Simulation summary

| crystal | space group | system | measured | functional | remark | result |
|---|---|---|---|---|---|---|
| LuNi2Ge2 | Fmmm, #69 | - | - | SevenNet-0 (machine-learned potential) | - | atomic volume 15.8 Å^3/atom |
| CdZn4Te5 | I-4m2, #119 | - | - | r²SCAN | - | lattice constant a 4.377 Å; cell parameter along the c axis 31.14 Å; ρ 5.634 g/cm3; mean nearest-neighbour distance 2.671 Å |
| In3Ga4P6As | R3m, #160 | +3% biaxial (0001) strain at constant perpendicular cell length | - | PBEsol | - | strain energy 20.84 meV atom⁻¹; mean biaxial stress (tension positive) 4.576 GPa |
| CdZn3Se4 | R3m | -1.2% biaxial strain in the (11-20) plane | CdZn3Se4 (alloy, F-43m): band gap 2.46 eV (film, 15 K, photoluminescence) | optB88-vdW | - | calculated Eg 0.71 eV |
| Gd2Si2O7 | C2/m, #12 | - | Gd2Si2O7 (P-1): volume 12.29 Å³/atom (diffraction) | BEEF-vdW | - | atomic volume 13.9 Å^3/atom |
| PtCuAgZn | P4mm, #99 | - | - | PET-MAD-S 1.6 (machine-learned potential) | without LO-TO splitting | ω_max(Γ) 205 cm^-1 |
| CoPdNi2In | P3m1 | - | - | PET-OMat-S (machine-learned potential) | - | c44 43.75 GPa; νH 0.381; polycrystalline longitudinal sound velocity 4.423 km/s; transverse sound velocity vt of the polycrystalline aggregate 1.937 km/s; Debye temperature derived from elastic moduli 264.6 K |
| MnFe2 | Cmcm, #63 | - | - | MEAM (force field) | - | arithmetic mean of the Voigt and Reuss shear moduli 42.02 GPa; Hill-averaged Young's modulus 115.3 GPa; νH 0.372; polycrystalline longitudinal sound velocity 5.162 km/s; transverse sound velocity vt of the polycrystalline aggregate 2.334 km/s; Debye temperature derived from elastic moduli 342.6 K |
| Ti2AgAl3 | Cmmm, #65 | - | - | r²SCAN | - | atomic volume 16.0 Å^3/atom |
| LaRu | Pm-3m, #221 | - | - | PBEsol | - | formation energy from the elements 0.03 eV atom⁻¹ |
| ScAuGe | F-43m, #216 | uniaxial strain ε = -0.8% along [111] | - | GW (G₀W₀@HSE06) | - | calculated Eg 0.42 eV |
| RuSi | Immm | - | - | HISS | - | density of states within about 0.2 eV of the Fermi energy 0.259 states/eV per atom; average Fermi velocity 6.563 10⁵ m/s |
| KGeSb | R3m, #160 | - | - | PBEsol | doubtful | me* 0.07 m₀ |
| ZnAl2O4 spinel | Fd-3m, #227 | uniaxial strain ε = -0.75% along [111] | - | mBEEF | - | strain energy 0.710 meV atom⁻¹; uniaxial stress σ (positive in tension) -2.753 GPa |
| Rb2NaAuO | P4/mmm, #123 | - | - | SOGGA11 | without LO-TO splitting | ω_max(Γ) 287 cm^-1 |
| ZrPtNiZn | I-4m2, #119 | - | - | PET-OMat-S (machine-learned potential) | without LO-TO splitting | ω_max(Γ) 194 cm^-1 |
| SrCu2Zn | R-3m | - | - | r²SCAN | - | resistivity ρ at 300 K 10.7 uOhm cm |
| Cd5ZnS2Te4 | P3m1, #156 | - | - | HSE06 | - | me* 0.13 m₀ |
| SnHgS2 | P3m1, #156 | - | - | r²SCAN | without LO-TO splitting | ω_max(Γ) 350 cm^-1 |
| Fr2Cu2TiTe4 | C222, #21 | - | - | mBEEF | - | formation energy from the elements -0.81 eV atom⁻¹ |
| Sn2Ge3SeTe4 | R3m, #160 | -2.4% biaxial (11-20) strain at constant perpendicular cell length | - | HSE06 | - | calculated Eg 0.25 eV |
| CaP2O6 | C2/m, #12 | - | CaP2O6 (Cc): volume 12.78 Å³/atom (273 K, diffraction) | PBEsol | - | atomic volume 13.3 Å^3/atom |
| Hf6Mo3TlIn2 | Cmmm, #65 | - | - | PBEsol | - | polycrystalline longitudinal sound velocity 4.055 km/s; transverse sound velocity vt of the polycrystalline aggregate 2.103 km/s; Debye temperature derived from elastic moduli 260.2 K |
| chalcostibite CuSbS2 | - | uniaxial strain ε = -2.4% along [010] | CuSbS2 (Pnma): optical gap 1.5 eV (surface oxidised to antimony oxide, optical measurements) | HSE06 | - | calculated Eg 1.75 eV |
| W3Ti | P4/mmm, #123 | - | - | r²SCAN | - | ρ 15.70 g/cm3; mean nearest-neighbour distance 2.741 Å; lattice constant a 4.485 Å; cell parameter along the c axis 3.152 Å; average nearest-neighbor distance at the 8-coordinate Ti site 2.741 Å |
| Al2PAs | Pmc21 | - | - | PET-OMat-S (machine-learned potential) | - | lattice thermal conductivity at 300 K, averaged over x, y and z 39.06 W/(m K); lattice thermal conductivity (κxx + κyy + κzz)/3 at 300 K with one isotope per element 39.06 W/(m K) |
| InGa6As5Sb2 | Imm2, #44 | biaxially strained by -2% in the (001) plane | - | HSE06 | - | calculated Eg 0.58 eV |
| Ba2PtCu | R3m | - | - | HSE06 | - | calculated Eg 0.00 eV |
| W2SnS4Se2 | P3m1, #156 | - | - | HSE06 | - | calculated Eg 0.00 eV |
| Ta2WO8 | Cm, #8 | biaxially strained by +2.25% in the (001) plane | - | PBEsol | - | strain energy 23.15 meV atom⁻¹; mean biaxial stress (tension positive) 11.59 GPa |
| SrCdSn2O6 | R3 | - | - | MACE-MPA-0 (machine-learned potential) | without LO-TO splitting | ω_max(Γ) 681 cm^-1 |
| AgScGeS4 | I-4, #82 | cell parameters taken from AgAlGeS4 | - | HSE06 | - | calculated Eg 2.69 eV |